Simulation summary

MgZn5Te6 [P3m1] (-1.6% biaxial strain in the (10-10) plane) was studied in PBEsol, where its calculated E_g^dir equals 1.271 eV.

BeCd4Se5 [I-4, tetragonal] was studied in HSE06, where its calculated E_g^dir equals 1.954 eV.

P4Se3 [Pnma] (on the lattice of As4Se3) was studied in rVV10, where its calculated E_g^dir equals 1.538 eV.

Within r2SCAN, B5N2PAs2 [Cm, monoclinic] is found to have a calculated E_g^dir of 1.339 eV.

Within DD-RSH-CAM, Ca3Zn3BiP2H3 [R3] is found to have a calculated E_g^dir of 2.570 eV.

Within r²SCANh+SOC, CsRbCaCl4 [I4mm, tetragonal] (+1.2% (001) biaxial strain) is found to have a calculated E_g^dir of 6.383 eV.

rutile GeO2 was studied in HSE06, where its calculated E_g^dir equals 3.737 eV. Experimentally, it has a band gap of 4.6 eV (rutile, single crystal, spectroscopic ellipsometry).

Within HSE06, La2CSe [P63/mmc, hexagonal] is found to have a calculated E_g^dir of 0.541 eV and a harmonic mean of the directional hole effective masses of 0.443 m0.

Mg3ZnO4 [Pmmm, orthorhombic] (+1.2% (001) biaxial strain) was studied in r2SCAN, where its calculated E_g^dir equals 4.185 eV.

Ag2InGaSe2Te2 [C2, monoclinic] (+1% (001) biaxial strain) was studied in TASK, where its calculated E_g^dir equals 1.172 eV.

CdZn2SSe2 [I-4m2] (on the lattice of MgZn2SSe2) was studied in r2SCAN, where its calculated E_g^dir equals 1.740 eV.

Rb2Na2HfTe4 [C222, orthorhombic] was studied in HISS, where its calculated E_g^dir equals 3.074 eV and its harmonic mean of the directional hole effective masses equals 0.925 m0.

MgHfN2 [I41/amd] (+1.2% uniaxial strain along [100]) was studied in HSE06, where its calculated E_g^dir equals 1.767 eV.

CsRbSrS2O8 [R3m, rhombohedral] was studied in r2SCAN, where its calculated E_g^dir equals 6.514 eV.

rhombohedral GeTe was studied in optB88-vdW, where its calculated E_g^dir equals 0.986 eV.

AsSeCl [R3m] was studied in DD-PBE0, where its calculated E_g^dir equals 1.629 eV.

Within GAM, Ba2LaNbO6 [R-3, rhombohedral] (+1.6% (0001) biaxial strain) is found to have a calculated E_g^dir of 3.239 eV.

YSc2InN4 [P4/mmm] (+2% biaxial strain in the (001) plane, other dimensions held) was studied in LDA, where its calculated E_g^dir equals 0.171 eV.

B3 BeS was studied in GW (G₀W₀@r²SCAN), where its calculated E_g^dir equals 7.509 eV.

ZnMoN2 [P63/mmc, hexagonal] (-0.75% (10-10) biaxial strain) was studied in HSE06, where its calculated E_g^dir equals 2.422 eV, its strain energy equals 1.998 meV atom⁻¹ and its direction-averaged in-plane stress σ_ip (positive for tension) equals -4.447 GPa.

K2Tl3InCl6 [C2, monoclinic] was studied in HSE06, where its calculated E_g^dir equals 3.615 eV.

Within M05, Ba2LaTaO6 [C2/m, monoclinic] is found to have a calculated E_g^dir of 6.354 eV.

Sr2Ta2O7 [Cmcm, orthorhombic] (+2.25% shear deformation between [100] and [001]) was studied in HSE06, where its calculated E_g^dir equals 4.409 eV. Measurements on unstrained Sr2Ta2O7 (Cmcm) find a band gap of 4.55 eV (powder).

Bi2O3 [R-3c, rhombohedral] was studied in HSE06, where its calculated E_g^dir equals 3.846 eV. In the lab, Bi2O3 (β, tetragonal, P-421c) shows a band gap of 2.58 eV.

zinc-blende SiGe [F-43m] (+1% biaxial strain in the (110) plane) was studied in GFN1-xTB (tight binding), where its calculated E_g^dir equals 1.803 eV.

CaMgBiBr [R-3m, rhombohedral] (keeping the CaMgBiI lattice) was studied in GW (G₀W₀@HSE06), where its calculated E_g^dir equals 2.308 eV.

NaCl-type CdS (+2% (111) biaxial strain) was studied in AM05 (remark: doubtful: the gap is so narrow that the bands may be crossed or inverted), where its calculated E_g^dir equals 1.292 eV. As measured, unstrained CdS (wurtzite, P63mc) has a band gap of 2.5 eV.

Within revPBE0, metacinnabar (HgS) is found to have a calculated E_g^dir of 1.184 eV. In the lab, HgS (F-43m) shows an optical gap of 0.54 eV (film, absorption edge from transmission and reflection).

Within PBEsol+U, Sr2ZrO3F2 [P4/nmm, tetragonal] (keeping the Sr2TiO3F2 lattice) is found to have a calculated E_g^dir of 4.283 eV.

Within r²SCAN0, ScO2 [C2/m, monoclinic] (uniaxially strained by +3% along [100]) is found to have a calculated E_g^dir of 6.483 eV.

SnGeO4 [Cmmm, orthorhombic] (-1.5% (001) biaxial strain) was studied in GW (G₀W₀@HSE06), where its calculated E_g^dir equals 3.894 eV.

Cs2SrMgI2Br4 [I4/mmm, tetragonal] was studied in DD-r²SCANH, where its calculated E_g^dir equals 6.393 eV.